Computed values

r²SCAN run on AuLaO2 [R-3m], biaxial ε_∥ = +0.5%, (0001) plane finished: atomic volume = 19.5 Å³/atom
HSE run on RuFe2Nb9 [C2/m], biaxial ε_∥ = -1%, (001) plane finished: atomic volume = 15.9 Å³/atom
AM05 run on L12 Ni3Au finished: atomic volume = 12.0 Å³/atom
LDA run on FeCs2GeTe4 [I-42m] finished: atomic volume = 34.5 Å³/atom
revTPSS run on GeNb2SiSb2 [P-4m2] finished: atomic volume = 18.3 Å³/atom
PET-OMat-S (machine-learned potential) run on Cs2P2SO5 [Imm2], biaxial ε_∥ = -1%, (001) plane finished: atomic volume = 25.1 Å³/atom
B1WC run on Mg5SrTe6 [C2/m] finished: atomic volume = 27.3 Å³/atom
EAM (force field) run on Ni3Ti4 [P6/mmm] finished: atomic volume = 14.5 Å³/atom
PET-OMAD-S (machine-learned potential) run on Ni2LaSi2 [I4/mmm] finished: atomic volume = 15.8 Å³/atom
r²SCAN run on MoSrF6 [P312], biaxial ε_∥ = +1.6%, (11-20) plane finished: atomic volume = 17.0 Å³/atom
HSE12s+SOC run on MoTi3Ge2 [P2/m] finished: atomic volume = 15.3 Å³/atom
LDA run on AgCaSeI [R-3m] finished: atomic volume = 27.4 Å³/atom
GGA-PBEsol run on AlLuSc2O6 [R-3] finished: atomic volume = 11.4 Å³/atom
GFN1-xTB (tight binding) run on 4H-Ge, biaxial ε_∥ = +3.6%, (11-20) plane finished: atomic volume = 25.6 Å³/atom; vs experiment: unstrained Ge (Fd-3m): volume = 22.63 Å³/atom (298 K, diffraction)
r²SCAN run on BaAs [P-6m2] finished: atomic volume = 36.5 Å³/atom
BEEF-vdW run on BiNiIn2AgSb [C2] finished: atomic volume = 23.4 Å³/atom
HSE run on chalcopyrite MgSiP2 finished: atomic volume = 20.7 Å³/atom; vs experiment: volume = 20.65 Å³/atom (diffraction)
GGA-PBEsol run on ZrAuLi [I4mm] finished: atomic volume = 17.3 Å³/atom
GGA-PBEsol run on Sn4Mn4In3Li [I4mm] finished: atomic volume = 19.6 Å³/atom
PET-OMAD-S (machine-learned potential) run on Cu4PtBa [P-6m2] finished: atomic volume = 16.8 Å³/atom
LDA run on ordered TaW0.5Mo0.5 [Fm-3m] finished: atomic volume = 16.1 Å³/atom
r²SCAN run on SnNi [Pmmn] finished: atomic volume = 16.6 Å³/atom; vs experiment: SnNi (P63/mmc): volume = 18.18 Å³/atom (diffraction)
PET-MAD-S 1.6 (machine-learned potential) run on NaCd2InSe4 [I-42m] finished: atomic volume = 29.6 Å³/atom
HISS run on Al4Ga3InP8 [R3m] finished: atomic volume = 20.8 Å³/atom